[PET-MAD-S 1.6 (machine-learned potential)] La4N2S3 [C2/c], -3% uniaxial deformation along [010]: atomic volume = 23.5 Å³ per atom
[GGA-PBEsol] Cd4SSe3 [P-4m2]: ΔE_f = -0.57 eV per atom
[GGA-PBEsol] Ba4BiAs3O10 [P1]: ΔE_f = -2.10 eV per atom
[r²SCAN] YWO4 (yttrium tungsten oxide) [Cmmm]: longest O bond length in the first coordination shell = 2.414 Å
[GGA-PBEsol] KLu2FeS6 (potassium lutetium iron sulfide) [R-3]: magnetization M = 0.26 Bohr magnetons per atom
[PBEsol+U] MgVO2 (magnesium vanadium oxide) [C2/m], +1% uniaxial deformation along [100]: calculated bandgap = 1.57 eV
[HSE06] ZnGaAsO [Pca21] (remark: without LO-TO splitting): highest optical phonon frequency at Γ = 494 1/cm
[r²SCAN+SOC] BaSr2CaTe4 (barium strontium calcium telluride) [P2/m], (100) biaxial strain, ε = +0.5%: atomic volume = 38.3 Å³ per atom
[PET-OMat-S (machine-learned potential)] HfZr3C4 (hafnium zirconium carbide) [Cmmm]: atomic volume = 12.9 Å³ per atom
[GAM] Mo2Ru intermetallic [Cmme]: atomic volume = 15.2 Å³ per atom
[SOGGA] BaCaF2 (barium calcium fluoride) [R-3m]: K_0 = 41 GPa
[PET-MAD-S 1.6 (machine-learned potential)] Pt2B (platinum boride) [Pnnm]: modulus of rigidity (Hill average) = 62.03 GPa, Young's modulus (Voigt–Reuss–Hill average) = 169.6 GPa, largest normal-mode wavenumber at the simulation cell's Brillouin-zone center = 574.2 1/cm, Poisson's ratio (Voigt–Reuss–Hill average) = 0.367, longitudinal sound speed in the polycrystalline material = 4.183 km/s, polycrystalline transverse sound velocity = 1.916 km/s
[r²SCAN] magnesium oxide [P42/mnm]: atomic volume = 12.3 Å³ per atom; vs experiment: MgO (Fm-3m): volume 9.34 Å³/atom (300 K, diffraction)
[HSE06] CaTiPt2Sn intermetallic [I-4m2], lattice fixed to that of CaTiPt2Al: electronic DOS in a window of about ±0.2 eV centered on the Fermi energy = 0.524 states/eV per atom
[PET-OMAD-S (machine-learned potential)] BaAgP (barium silver phosphide) [P63/mmc] (remark: without LO-TO splitting): highest optical phonon frequency at Γ = 223 1/cm
[r²SCAN] CaBi2HfO6 (calcium bismuth hafnium oxide) [R3], at 6 GPa (remark: doubtful: two programs disagree under PBEsol): cell parameter along the c axis = 14.25 Å
[LAK] MgAg3 [Pmmm] (remark: doubtful: it includes the strain energy of another functional's geometry): ΔE_f = 0.01 eV per atom
[r²SCAN+D4] α-gallium oxide, +4.5% uniaxial deformation along [1-100]: orientationally averaged electronic relative permittivity ε_r,∞ = 4.082, long-wavelength index of refraction (isotropic average) = 2.020; vs experiment: Ga2O3 (R-3c): refractive index 2.01 (film, 269 nm, at 633 nm, spectroscopic ellipsometry); unstrained Ga2O3 (α, corundum, R-3c): electronic permittivity 3.69
[BLYP] calcium indate [Cmcm], (100) biaxial strain, ε = +1%: calculated bandgap = 1.26 eV; vs experiment: unstrained CaIn2O4 (orthorhombic, Pnma): band gap 3.88 eV (powder, diffuse reflectance)
[GGA-PBEsol] LiRh2Mg [Fm-3m]: electronic DOS in a window of about ±0.2 eV centered on the Fermi energy = 1.090 states/eV per atom, mean magnitude of the group velocity on the Fermi surface = 3.693 10⁵ m/s, modulus of rigidity (Hill average) = 29.92 GPa, Young's modulus (Voigt–Reuss–Hill average) = 82.68 GPa, elastic stiffness constant C11 = 128.4 GPa, elastic stiffness constant C12 = 110.3 GPa
[r²SCAN+rVV10] Sr2Ir2InSi (strontium iridium indium silicide) [P4mm]: electronic DOS in a window of about ±0.4 eV centered on the Fermi energy = 0.434 states/eV per atom
[HSE06] Pb4CdS3Se2 [I4mm], (110) biaxial strain, ε = +1.5%: lattice strain Δd/d_0 of the (110) planes = -0.285 %
[SevenNet-0 (machine-learned potential)] Zn5S2SeTe2 [Cm]: ΔE_f = -0.62 eV per atom
[GGA-PBEsol] InAlN2 (indium aluminum nitride) [R-3m], at 3 GPa (remark: doubtful): average κ_L at room temperature = 14.56 W m⁻¹ K⁻¹, c-axis κ_lat at room temperature = 14.65 W m⁻¹ K⁻¹, κ_l,avg (300 K, no isotope scattering) = 14.58 W m⁻¹ K⁻¹